{"compound": "BaMnS3", "space_group": "P63/mmc", "method": "LDA", "density of states within about 0.2 eV of the Fermi energy [states/eV per atom]": 0.368, "degree of spin polarisation around EF [%]": 9.37, "maximum local spin moment [μ_B]": 2.560}
{"compound": "L10 HgPt", "method": "PBEsol", "average volume per atom [Å³/atom]": 17.3, "observed": "volume 16.88 Å³/atom (diffraction)"}
{"compound": "ZrBa₂GeO₆", "space_group": "Amm2, No. 38", "method": "PBE0@PBE", "calculated VBM–CBM gap [eV]": 4.56}
{"compound": "ordered Ba₀.₅Ca₀.₅TiO₃", "space_group": "Pmm2, No. 25", "method": "PBE", "remark": "doubtful", "electron effective mass m* [m_e]": 0.72}